First-principles data

## SnLi2Se2Te (Cmc2_1, orthorhombic), under 0.5 GPa pressure
TASK results
computed band gap: 2.32 eV

## Li3MgAl4 (P-4m2)
DFT (r2SCAN) results
density of states within about 0.2 eV of the Fermi level: 0.365 states/eV per atom

## Ti5Mo4Ru (P4/mmm)
MACE-MPA-0 (machine-learned potential) results
formation energy: -0.19 eV/atom

## C7H10O5 (P2_1, monoclinic)
MS-PBEl results
remark: doubtful
hole mass (harmonic mean over directions): 8.426 m_e

## Y2O3 (R-3c, rhombohedral)
LDA (VWN) results
remark: doubtful: it includes the strain energy of another functional's geometry
energy relative to the Ia-3 structure: 51.15 meV/atom

## Ag4PdCa5 (P4/mmm, tetragonal)
DFT (r2SCAN) results
lattice constant a: 3.640 Å
lattice constant c: 18.34 Å
density: 5.044 g/cm³
mean distance to the nearest neighbour: 3.148 Å
shortest distance from Pd to its first shell of neighbours: 3.075 Å
longest distance from Pd to its first shell of neighbours: 3.075 Å

## Ga2B4N5Sb (P3m1)
r²SCAN+rVV10 results
formation energy: 0.17 eV/atom

## KRuBi2O6 (R3), -2.4% biaxial strain in the (0001) plane
hybrid DFT (HSE06) results
largest spin moment on one atom: 2.006 μB

## C2H4As4 (Cc)
r²SCAN+D3(BJ) results
remark: doubtful
hole mass (harmonic mean over directions): 1.067 m_e

## ScTe4 (P4/mcc, tetragonal)
rSCAN results
computed band gap: 0.00 eV

## Ni3PtCo4 (C2/m, monoclinic), under biaxial strain of -0.75% in the (100) plane
DFT (r2SCAN) results
density of states within about 0.2 eV of the Fermi level: 1.040 states/eV per atom
spin polarisation near the Fermi level: -70.91 %
largest spin moment on one atom: 1.954 μB

## Ni2PtCo2Cu3 (Fmmm, orthorhombic)
hybrid DFT (HSE06) results
remark: doubtful: it relaxed to a cell whose proportions differ from the given one's by over 8%
volume: 12.5 Å³/atom

## Nb11Ti (Cmmm, orthorhombic), uniaxial [100] strain of -2%
DFT (r2SCAN) results
remark: doubtful: the k-mesh, or the interpolation on it, may be too coarse
shortest distance from Nb to its first shell of neighbours: 2.809 Å

## Ga4In2Te5Se (Cm, monoclinic), under biaxial strain of -3% in the (010) plane
HSE06+D3 results
longest distance from Se to its first shell of neighbours: 2.653 Å
strain normal to the (010) plane: 1.040 %

## Be2CdMgTe4 (P3m1, trigonal)
PET-OMat-S (machine-learned potential) results
remark: without LO-TO splitting
highest zone-center phonon frequency: 464 cm-1

## μ-Co7Mo6, uniaxial [0001] strain of +0.8%
DFT (r2SCAN) results
lattice constant a: 4.746 Å
lattice constant c: 25.76 Å
density: 9.798 g/cm³
mean distance to the nearest neighbour: 2.474 Å
shortest distance from Co to its first shell of neighbours: 2.351 Å
longest distance from Co to its first shell of neighbours: 2.844 Å
measured: unstrained Co7Mo6 (μ (Fe7W6 type), R-3m): a = 4.762, c = 25.615 Å (single crystal, X-ray diffraction)

## PtZrSSe3 (Cm, monoclinic)
rev-vdW-DF2 results
hole mass (harmonic mean over directions): 0.769 m_e
median energy of the optical transitions: 2.485 eV

## Ni2Sn3 (P-3m1, trigonal)
hybrid DFT (HSE06) results
computed band gap: 0.00 eV

## AgBiSb2Te4 (Cmmm)
MS-PBEl results
remark: doubtful: it includes the strain energy of another functional's geometry
energy relative to the I4/mmm order: -14.02 meV/atom

## Re4Cr3 (I4/mmm, tetragonal), under +0.75% shear between [100] and [001]
DFT (PBEsol) results
density of states within about 0.2 eV of the Fermi level: 1.098 states/eV per atom
energy relative to the unstrained cell: 0.332 meV/atom
shear stress: 1.089 GPa

## Sn3CaSr2O9 (Pm, monoclinic)
r²SCAN+D3(BJ) results
remark: doubtful: it includes the strain energy of another functional's geometry
formation energy: -2.55 eV/atom

## CuBSSe (Cc, monoclinic)
DFT (PBEsol) results
lowest optical phonon at the zone centre (negative if imaginary): 86.78 cm⁻¹
onset of strong absorption (10 per μm): 2.618 eV
reflectance at 589 nm: 32.13 %
refractive index at 589 nm: 3.617
extinction coefficient at 589 nm: 0.042
refractive index at 193 nm: 2.634

## YNbO4 (I41/amd)
DFT (PBEsol) results
lowest optical phonon at the zone centre (negative if imaginary): 84.75 cm⁻¹
mean electronic relative permittivity: 4.087
long-wavelength refractive index (mean over directions): 2.022
birefringence (extraordinary less ordinary index): 0.162

## ScCa2SbO6 (P4/mmm, tetragonal)
hybrid DFT (HSE06) results
computed band gap: 3.06 eV

## Zr2ScAs (Cmcm, orthorhombic)
DFT (PBEsol) results
density of states within about 0.2 eV of the Fermi level: 0.961 states/eV per atom
shear modulus (Hill average): 49.66 GPa
Young's modulus (Hill average): 128.6 GPa
Poisson's ratio (Hill average): 0.294
longitudinal speed of sound in a polycrystal: 5.248 km/s
transverse speed of sound in a polycrystal: 2.834 km/s

## IrTiGe (P-62m, hexagonal)
MACE-MPA-0 (machine-learned potential) results
elastic Debye temperature: 342.6 K
measured: IrTiGe (Pnma): Debye temperature = 399 K (polycrystal, calorimetric, T^3 term of low-temperature specific heat)

## CdAsP (C2, monoclinic)
DFT (r2SCAN) results
volume: 23.9 Å³/atom

## Ti2AgLi3Cs4Te8 (C2, monoclinic)
DFT (PBEsol) results
mean electron effective mass: 1.89 m_e

## AlTaF5 (Immm, orthorhombic)
mBEEF results
remark: doubtful: a missing or small moment may come from starting with too little spin, or none
computed band gap: 0.00 eV

## AgS2TaO7 (Cmcm, orthorhombic), under biaxial strain of +1.6% in the (100) plane
r²SCAN+D3(BJ) results
longest distance from O to its first shell of neighbours: 1.946 Å

## tetragonal double perovskite NbFeSr2O6
hybrid DFT (HSE06) results
remark: not the ground state; doubtful: the step to a band edge, which was taken from another method's bands, may not hold here
computed band gap: 1.70 eV
measured: NbFeSr2O6 (cubic double perovskite, Fm-3m): band gap = 2.06 eV

## AlNi4La2Si3 (P-4m2, tetragonal)
MACE-MPA-0 (machine-learned potential) results
remark: without LO-TO splitting
highest zone-center phonon frequency: 289 cm-1